Computed values

| Compound | Space group | Method | Result | expt. |
|---|---|---|---|---|
| LaCo3 | R-3m | r2SCAN | largest local moment 1.90 μ_B; saturation magnetic polarisation J_s 0.00 T; unsigned degree of spin polarisation at E_F 0.0 %; energy advantage of parallel spin alignment over the best alternative arrangement -16 meV per magnetic atom | - |
| Na₃Co₂SiO₆ | #12 | r2SCAN | largest local moment 0.49 μ_B; saturation magnetic polarisation J_s 0.10 T | - |
| zircon-type YbPO₄ | - | r2SCAN | largest local moment 0.96 μ_B | - |
| LaCo₂Ni₃ | #65 | r2SCAN | largest local moment 1.75 μ_B; saturation magnetic polarisation J_s 0.58 T; unsigned degree of spin polarisation at E_F 47 %; energy advantage of parallel spin alignment over the best alternative arrangement 14 meV per magnetic atom | - |
| Fe₂O₃ | #119 | PBE | largest local moment 3.02 μ_B; saturation magnetic polarisation J_s 0.00 T; energy advantage of parallel spin alignment over the best alternative arrangement -472 meV per magnetic atom | Fe2O3 (maghemite): saturation magnetisation 0.535 T; Fe2O3 (α, corundum, R-3c): ordered moment 5 μB (for Fe, approximate, neutron diffraction) |
| K₄ZnCrSe₄ | #67 | PBE | largest local moment 3.28 μ_B; saturation magnetic polarisation J_s 0.00 T; energy advantage of parallel spin alignment over the best alternative arrangement -119 meV per magnetic atom | - |
| Pa₃NbSb₅ | #193 | r2SCAN+rVV10 | largest local moment 0.90 μ_B; saturation magnetic polarisation J_s 0.18 T; unsigned degree of spin polarisation at E_F 11 %; energy advantage of parallel spin alignment over the best alternative arrangement 6 meV per magnetic atom | - |
| YMnCo₄ | #65 | r2SCAN | largest local moment 3.48 μ_B; saturation magnetic polarisation J_s 1.32 T; unsigned degree of spin polarisation at E_F 64 %; energy advantage of parallel spin alignment over the best alternative arrangement 100.1 meV per magnetic atom | - |
| Co₃Hf₃SbTe₃ | #160 | r2SCAN+rVV10 | largest local moment 0.39 μ_B; saturation magnetic polarisation J_s 0.00 T; unsigned degree of spin polarisation at E_F 80 % | - |
| RbKMnAl4O9 | C2/m | r2SCAN+U | largest local moment 2.62 μ_B; saturation magnetic polarisation J_s 0.00 T; energy advantage of parallel spin alignment over the best alternative arrangement -2 meV per magnetic atom | - |
| wolframite-type FeVO₄ | #13 | r2SCAN+rVV10 | largest local moment 3.74 μ_B; saturation magnetic polarisation J_s 0.00 T; energy advantage of parallel spin alignment over the best alternative arrangement -51 meV per magnetic atom | FeVO4 (P-1): ordered moment 4.51 μB (for Fe, the largest of three sites, along the ellipse's major axis, at 2 K, by neutron diffraction) |
| Co₄O(PO₄)₂Cl | #31 | r2SCAN+U | largest local moment 2.71 μ_B; saturation magnetic polarisation J_s 0.00 T | - |